Computed values

Compound  Symmetry  Theory  Volume per atom [Å3/atom]  expt.
rhombohedral Bi2TeS2  #160  HSE06+D3  26.9  -
orthorhombic SrAg3F6  #65  DFT (r2SCAN)  16.9  -
monoclinic Zr6P2N  #12  DFT (r2SCAN)  17.9  -
Ti5Al3C  P63/mcm  DFT (PBEsol)  14.9  -
In3MoO7  P21  r²SCAN+U  12.1  -
Ti2ZnC MAX phase  -  DFT (r2SCAN)  13.7  -
K2NiF4-type Sr2MnO4  -  DFT (r2SCAN)  12.8  volume 12.80 Å³/atom (diffraction)
orthorhombic scandium orthoniobate  #65  DFT (r2SCAN)  11.9  -
orthorhombic YBO2Se  #36  r²SCAN+rVV10  19.1  -
Nb6MoRu  I4/mmm  r²SCAN+rVV10  17.0  -
Zn4Al2O7  P63/mmc  DFT (r2SCAN)  10.7  -
hexagonal HfRhSn  #190  DFT (r2SCAN)  18.6  -
Zn3BeO4  I-42m  hybrid DFT (HSE06)  10.4  -
cubic Ho3SnN  #221  DFT (PBEsol)  20.8  -
orthorhombic Ca3Rh4Ge4  #71  DFT (r2SCAN)  19.5  -
hexagonal La7Pd3  #186  DFT (r2SCAN)  30.8  -
hexagonal ErLuIn  #194  DFT (r2SCAN)  26.5  -
monoclinic Zr2NiSi  #11  DFT (r2SCAN)  17.5  -
Li2CuW2O8  P-1  r²SCAN+U  10.7  volume 10.64 Å³/atom (diffraction)
FeCo3B4  Pm  DFT (r2SCAN)  7.7  -
orthorhombic SrCa3O4  #65  DFT (PBEsol)  14.4  -
rhombohedral Ba2SrTeO6  #148  r²SCANh  15.8  -
GeSbS  P-1  r²SCAN+rVV10  27.3  -
orthorhombic PbIn2O5  #62  DFT (r2SCAN)  13.2  -
orthorhombic CaMgF4  #36  r²SCAN+rVV10  12.1  -
rhombohedral sodium metaborate  #167  DFT (r2SCAN)  10.7  volume 11.08 Å³/atom (diffraction)
tetragonal Hf2WSi2  #127  DFT (r2SCAN)  16.5  -
tetragonal CoCu3Al4  #123  DFT (r2SCAN)  12.5  -
orthorhombic AuIn5Se4S4  #35  r²SCAN+rVV10  26.5  -
CuZnW2O8  P-1  r²SCAN+U  11.0  -
orthorhombic CdBeSe2  #33  r²SCAN+rVV10  21.9  -
tetragonal RbPrTe4  #125  DFT (r2SCAN)  37.7  volume 36.39 Å³/atom (diffraction)